DFT results

Formula  Space group  Method  Cell volume per atom [Å³/atom]  experiment
KZnP  P-6m2, no. 187  r²SCAN  24.3  KZnP (P63/mmc): volume 24.48 Å³/atom (diffraction)